| Crystal | Symmetry | Case | experimental value | Theory | Calculated energy band gap [eV] |
|---|---|---|---|---|---|
| HfPt4S2Se8 | Cm, #8 | - | - | r2SCAN+D3(BJ) | 0.15 |
| Ti6RhCu | I4/mmm | - | - | HISS | 0.00 |
| MgO | P63mc | - | MgO (Fm-3m): band gap 7.77 eV (reflectance) | HISS | 6.26 |
| Cs3TaPo4 | I-43m | - | - | PBEsol | 1.26 |
| Ta3Mo4Cr(110) | P4/mmm, #123 | 8.9-Å-thick slab | - | HSEsol | 0.00 |
| FeB-type TiSi | Pnma | (110) surface, 4.7 Å film | bulk TiSi (Pnma): band gap 0 eV (metallic, no gap) | HSE06 | 0.00 |
| Fr2NbBr6(110) | Fm-3m, #225 | 7.6-Å-thick slab | - | HSE06 | 0.00 |
| Sr2CaAu | Pnma | (100) surface, 11.9 Å film | - | HSE06 | 0.00 |